## gamma′-Co3Ti, -0.75% isotropic strain within the (001) plane
DFT (PBEsol) results
remark: doubtful: the cells may be in different spin or electronic states, so their differences needn't come from the stated change
net magnetic moment μ: 0.1 μB/atom

## Au2RbPTe4 (space group I222)
hybrid DFT (HSE06) results
calculated E_gap: 1.3 eV

## Mo2N (space group R-3m), under 8 GPa
vdW-DF3-opt1 results
mean atomic volume: 12 Å^3/atom
measured: Mo2N (I41/amd) at ambient pressure: volume = 11.76 Å³/atom (diffraction)

## Ru3Ta (space group Pm-3m)
BLYP results
mean atomic volume: 15 Å^3/atom

## wurtzite AlP (space group P6_3mc), -1% isotropic strain within the (0001) plane
hybrid DFT (HSE06) results
calculated smallest valence-to-conduction band gap at the same k-point: 3.482 eV
measured: unstrained AlP (zincblende, F-43m): smallest direct gap = 3.58 eV (300 K)

## RaZrO3 (space group Pm-3m)
r²SCAN+D3(BJ)-ATM results
calculated E_gap: 3.7 eV

## BeHg3S2Se2 (space group Fmm2)
hybrid DFT (HSE06) results
lattice parameter along the a axis: 8.142 Å
b: 8.238 Å
lattice constant c: 11.44 Å
ρ_calc: 7.210 g/cc
⟨dNN⟩: 2.323 Å
shortest center-to-vertex distance in the Be coordination polyhedron: 2.105 Å

## Ti2Nb4C3 (space group P-3m1)
BLYP results
remark: doubtful: it includes the strain energy of another functional's geometry
ΔEf: -0.6 eV atom⁻¹

## Cu2Ca3 (space group Immm)
PET-OMAD-S (machine-learned potential) results
minimum optical phonon frequency ω_min at the Γ point (imaginary modes negative): 73.84 cm^-1

## BaSb2Al2O7 (space group R32)
DFT (PBEsol) results
calculated E_gap: 3.3 eV

## Ba2SrCu6Ga3 (space group C2/m)
rMS-RPBEl results
remark: doubtful: it includes the strain energy of another functional's geometry
ΔEf: -0.2 eV atom⁻¹

## K2CaCdBi2 (space group P-4m2)
PET-OMat-S (machine-learned potential) results
bulk modulus B: 17 GPa

## In4PtPd3 (space group Pm)
GAM results
density of electronic states g(E) within roughly 0.2 eV on either side of the Fermi level: 0.410 states/eV per atom

## Ge2BiSbSe5 (space group Cm)
hybrid DFT (HSE06) results
calculated smallest valence-to-conduction band gap at the same k-point: 0.557 eV
orientationally averaged effective hole mass (harmonic average): 0.247 m_0

## Pb2MgSe2Te (space group Immm)
DFT (PBEsol) results
remark: without LO-TO splitting
maximum zone-center phonon frequency (no LO-TO splitting): 180 cm^-1

## TiZr4ScSi4 (space group P4/m)
DFT (PBEsol) results
ΔEf: -0.9 eV atom⁻¹